Computed values

NiAgPCl [R3m, no. 160] | PET-OMat-S (machine-learned potential) | formation enthalpy: -0.2 eV atom⁻¹
cubic barium sulfate | DFT (PBEsol) | Hill shear modulus: 22.84 GPa | Hill-averaged Young's modulus: 59.52 GPa | C11: 73.58 GPa | C12: 38.82 GPa | C44: 27.41 GPa; vs experimental value: BaSO4 (barite, Pnma): shear modulus 22.3 GPa (isotropic polycrystalline average), Young's modulus 57.8 GPa (polycrystal, natural massive barite)
α-iron | DFT (PBE) | electronic density of states near the Fermi level (within about 0.2 eV): 1.002 states/eV per atom | mean magnitude of the group velocity on the Fermi surface: 3.750 10⁵ m/s | degree of spin polarisation around EF: 29.79 % | largest atomic spin magnetic moment: 2.311 Bohr magnetons; vs experimental value: ordered moment 2.2 μB (bcc, for Fe, 0 K, neutron diffraction)
ordered Cd0.25Hg0.25Zn0.5Te [Cm, no. 8] | DFT (PBE) | calculated Eg: 0.3 eV
Ge3Si5 [Amm2], -1.6% uniaxial strain along [010] | HSE06@PBE | calculated direct gap Eg,dir: 1.020 eV
ordered In0.5Ga0.5N [Pna21, no. 33] | r2SCAN+D3(BJ)-ATM+SOC (remark: doubtful: it includes the strain energy of another functional's geometry) | total energy with respect to the R-3m structure: -353.9 meV atom⁻¹
Rh3Si2 [P-3m1, no. 164], (0001) plane strained biaxially by +2% | DFT (PBEsol) | cell volume per atom: 14 Å³/atom
simple cubic germanium | PET-OMAD-S (machine-learned potential) | polycrystalline longitudinal sound velocity: 4.074 km/s | speed of sound (shear waves, polycrystal): 2.030 km/s | Debye characteristic temperature from elastic data: 254.7 K; vs experimental value: Ge (Fd-3m): longitudinal speed of sound 5.41 km/s; Ge (cubic, Fd-3m): transverse speed of sound 3.2 km/s; Ge (diamond structure, Fd-3m): Debye temperature 370 K (approximate value)
ordered HgCl0.5I0.5 [I4mm, no. 107] | DFT-LDA | calculated direct gap Eg,dir: 2.443 eV
Hf3S5Se, sheet, -0.75% biaxial strain in its plane | DFT (PBEsol) | nearest-neighbor distance averaged over all atoms: 2.533 angstrom | thickness between the outermost atoms: 3.083 angstrom | shortest Se–neighbor distance in the first coordination shell: 2.655 angstrom | largest Se–ligand distance in the first coordination shell: 2.655 angstrom
ordered Pt2Ge0.5Si0.5 [Pmc21, no. 26] | SevenNet-l3i5 (machine-learned potential) | lowest ω_opt(Γ) (< 0 if imaginary): 27.52 cm^-1
AlBaSi [P-6m2, no. 187] | DFT (PBEsol) | cell volume per atom: 27 Å³/atom
SnSi2 [P3m1, no. 156] | PBE0 | calculated Eg: 1.2 eV
Mo2CoNiSi2 [R-3m], +1% biaxial strain in the (0001) plane | MACE-MPA-0 (machine-learned potential) (remark: doubtful: it relaxed to a cell whose proportions differ from the given one's by over 8%) | cell volume per atom: 14 Å³/atom
Mo3ZrSe3Te5 [Pm, no. 6] | PBE+D3(BJ) | shortest Mo–neighbor distance in the first coordination shell: 2.511 angstrom | largest Mo–ligand distance in the first coordination shell: 2.975 angstrom
barium iron niobate [Amm2, no. 38], (001) plane strained biaxially by -0.5% | DFT (PBE) | length of lattice vector a: 8.431 angstrom | lattice constant b: 5.691 angstrom | lattice parameter c: 5.739 angstrom | crystallographic density Dx: 6.264 g/cm3 | nearest-neighbor distance averaged over all atoms: 2.143 angstrom | shortest Fe–neighbor distance in the first coordination shell: 2.016 angstrom
NiPt3Te4 [R3m, no. 160] | MACE-MPA-0 (machine-learned potential) (remark: doubtful: it includes the strain energy of another functional's geometry) | formation enthalpy: -0.3 eV atom⁻¹
BiNbK2O6 [Fm-3m, no. 225] | HSE06@PBE | calculated direct gap Eg,dir: 2.167 eV
GaIn2Sb3 [P3m1, no. 156] | SevenNet-l3i5 (machine-learned potential) | cell volume per atom: 34 Å³/atom
P2Se3, sheet, +2% uniaxial strain in its plane, at right angles to a shortest lattice vector, other dimensions held | DFT (PBE) | EA: 3.6 eV
Ga3ScO6 [Cm, no. 8] | DFT (PBE) (remark: doubtful: it includes the strain energy of another functional's geometry) | formation enthalpy: -2.2 eV atom⁻¹
Ta2YLaO8 [C2, no. 5], (001) plane strained biaxially by +1.5% | PBE0@PBE | calculated Eg: 6.8 eV
ZnV2O6 [C2] | PBE0 | calculated Eg: 4.9 eV; vs experimental value: optical gap 2.09 eV (from a Tauc plot for an indirect gap, at an unstated temperature, by diffuse reflectance, on a powder)
ScLaSb4 [Amm2, no. 38] | DFT (PBE) | crystallographic density Dx: 6.773 g/cm3 | nearest-neighbor distance averaged over all atoms: 3.147 angstrom | length of lattice vector a: 4.421 angstrom | lattice constant b: 4.456 angstrom | lattice parameter c: 16.70 angstrom | average nearest-neighbor distance at the 10-coordinate La site: 3.395 angstrom